At the GGA-PBEsol level, copper germanium telluride [Imm2] shows a mean atomic volume of 26.2 Å³/atom.

At the Stillinger-Weber (force field) level, Cd5ZnS5Se [P3m1] shows a mean atomic volume of 24.5 Å³/atom.

According to MS-PBEl, niobium monosulfide [Cmcm] has a mean atomic volume of 15.5 Å³/atom. In the lab, NbS (P-6m2) shows a volume of 15.55 Å³/atom (diffraction).

At the PET-OMat-S (machine-learned potential) level, MnPd2Pb [Fm-3m] (+1.2% biaxial strain parallel to (001)) shows a mean atomic volume of 17.6 Å³/atom.